Calculated properties

Compound	Symmetry	Case	Functional	Remark	Result	lab value
Zr3AlC	Cmcm, No. 63	dilute Co impurity	DFT-r2SCAN	-	cobalt heat of solution 0.19 eV; enthalpy of solution of Co at saturation 0.80 eV; misfit volume of Co -6.1 Å3	-
FeTh5Se4	C2/m, No. 12	spin polarization neglected	DFT-r2SCAN	-	calculated bandgap 0.00 eV	-
Ag2PbHgSe2S2	C2	-	r2SCAN+rVV10	-	D_calc 6.62 g/cm^3; signed distance to the hull of all other phases (positive above) 119 meV per atom; E_coh 2.88 eV atom⁻¹	-
Y4AgS2	Cmcm, No. 63	neutral sulfur vacancy, S-rich conditions	DFT-r2SCAN	-	ΔE_f 4.94 eV	-
TbWO4Br	P-1, No. 2	-	DFT-r2SCAN	-	D_calc 6.42 g/cm^3; signed distance to the hull of all other phases (positive above) -14 meV per atom	-
CaB2C6	Fmm2	(010) surface	DFT-r2SCAN	-	EA (semi-local DFT) 1.73 eV; semilocal ionization energy 2.48 eV	-
Sc4Se2S3	C2/m	(31-2) surface	DFT-r2SCAN	-	vacuum work function 3.57 eV	-
HfZr2N	Cmc21, No. 36	-	DFT-r2SCAN	-	D_calc 8.70 g/cm^3; signed distance to the hull of all other phases (positive above) 16 meV per atom; E_coh 6.68 eV atom⁻¹; DOS at E_F 0.60 per eV per atom	-
(01-11)-oriented Pd2CdIn2 surface	P-3m1, No. 164	-	DFT-r2SCAN	-	non-dissociative H2S adsorption energy with the r2SCAN functional -0.26 eV	-
ordered InAs0.5P0.5	P-4m2, No. 115	-	the study of doping limits (r2SCAN+rVV10, against HSE06's band edges)	-	E_CBM − E_pin for n-type doping -1.05 eV; p-type pinning energy relative to the VBM -0.52 eV; min(n-type doping limit below CBM, p-type doping limit above VBM) -1.05 eV	-
CuGa5Se8	P-42m, No. 111	-	DD-RSH-CAM	-	calculated band gap energy E_g from DD-RSH-CAM 1.92 eV	-
BaPdSn3	I4mm, No. 107	-	DFT-r2SCAN	-	volume per atom 27.3 Å3/atom	-
BaSm2O4	Pnma	-	DFT-r2SCAN	-	ΔH_f -3.48 eV atom⁻¹	-
Fe14CoGe	Cmmm, No. 65	-	DFT-r2SCAN	-	mean formation energy of a set of vacancies 1.48 eV	-
GePN3	Cc	-	DFT-HSE06	-	calculated bandgap 5.30 eV	-
(1 1 0)-oriented La3HfO surface	Pm-3m, No. 221	-	r2SCAN+rVV10	perhaps lowered by a distortion	surface energy 1.25 J/m2	-
Ca2CrSbO6	P21/c	-	r2SCAN+U	-	total magnetic moment per atom 0.30 μ_B/atom	saturation moment per atom = 0.236 μB (powder, 5 K, magnetometry)
Ag2InGaTe2Se2	C2, No. 5	fluorine at an interstitial site	the study of a defect (r2SCAN+rVV10, against HSE06's band edges)	-	ΔE_f of the defect at midgap under optimal growth conditions for its formation 0.90 eV; midgap interstitial formation energy E_form relative to the elemental phase -2.62 eV	-
U2RhGa3	Cm, No. 8	-	DFT-r2SCAN	-	D_calc 11.05 g/cm^3; signed distance to the hull of all other phases (positive above) 57 meV per atom; E_coh 4.63 eV atom⁻¹; DOS at E_F 0.90 per eV per atom	-
CsPrZnSe3	Cmcm	(041) surface	r2SCAN+rVV10	-	surface energy 0.46 J/m2	-
Pd5Sn2	Ibam, No. 72	-	DFT-r2SCAN	-	D_calc 10.88 g/cm^3; signed distance to the hull of all other phases (positive above) 16 meV per atom; E_coh 4.36 eV atom⁻¹; DOS at E_F 0.41 per eV per atom	-
ZrTaN3	Pnma, No. 62	-	QSGW with the vertex	-	vertex-corrected QSGW band gap 0.70 eV; lowest direct QP bandgap (QSGW incl. vertex correction) 0.70 eV	-
dolomite-type SrSn(BO3)2	R-3, No. 148	-	DFT-HSE06	-	calculated smallest direct band-gap energy E_g,dir 6.29 eV; calculated E_g^SOC 5.77 eV	-
LaTa2Ge2	I4/mmm	(001) surface	DFT-r2SCAN	-	r²SCAN ΔE_ads(F) -2.209 eV	-